Simulation summary

When zinc-blende InSb (space group F-43m) is calculated with LAK, the E_f is -0.34 eV atom⁻¹. In the lab, InSb (F-43m) shows a formation enthalpy of -30.5 kJ/mol. We ran HSE06 on Cs3Bi2Br9 (space group P-3m1) and found that its E_f is -1.36 eV atom⁻¹. When ZnSc2S4 (zinc scandium sulfide) (space group Fd-3m, #227) is calculated with HSE06+D3, the E_f is -1.87 eV atom⁻¹. When InCl3 (space group C2/m) is calculated with r2SCAN+rVV10, the E_f is -1.46 eV atom⁻¹. When it is measured, the formation enthalpy is -128.4 kcal/mol (298 K). When intermetallic Sc2Al (space group P63/mmc, #194) is calculated with HSE06, the E_f is -0.38 eV atom⁻¹. When Pt5Se4 (platinum selenide) (space group P21/c, #14) is calculated with r2SCAN+rVV10, the E_f is -0.36 eV atom⁻¹. In experiments on Pt5Se4 (P21/c), the formation enthalpy is -265.4 kJ/mol (298 K). We ran LAK on Heusler AlZrPd2 (space group Fm-3m, #225) and found that its E_f is -0.71 eV atom⁻¹. We ran rVV10 on molybdenum tribromide (space group Pmmn, #59) and found that its E_f is -0.56 eV atom⁻¹. Experiment gives MoBr3 (phase not stated) a formation enthalpy of -283.7 kJ/mol (298.15 K, equilibrium measurements). When rock-salt sodium bromide is calculated with revPBE, the E_f is -1.57 eV atom⁻¹. In the lab, NaBr (Fm-3m) shows a formation enthalpy of -361 kJ/mol (compiled standard enthalpy). When cubic Laves phase Ir2Sc is calculated with LAK, the E_f is -0.83 eV atom⁻¹. Experimentally, it has a formation enthalpy of -0.687 eV per atom (by direct synthesis calorimetry). When MoAg2I4O14 (space group C2/c, #15) is calculated with HSE06, the E_f is -0.52 eV atom⁻¹. When monoclinic chlorate of potash is calculated with HSE06, the E_f is -0.71 eV atom⁻¹. Measurements on it find a formation enthalpy of -95.1 kcal/mol (single crystal, 298 K). We ran revTPSS on delafossite cuprous ferrite (space group R-3m, #166) and found that its E_f is -0.85 eV atom⁻¹. Experiment gives it a formation enthalpy of -512.9 kJ/mol (298 K). We ran r2SCAN+D4 on UO (space group Fm-3m) and found that its E_f is -2.59 eV atom⁻¹. We ran vdW-DF-cx on BaAg2SnS4 (space group I222) and found that its E_f is -0.81 eV atom⁻¹. We ran vdW-DF2 on Tl2Hg3Te4 (thallium mercury telluride) (space group C2/c, #15) and found that its E_f is -0.12 eV atom⁻¹.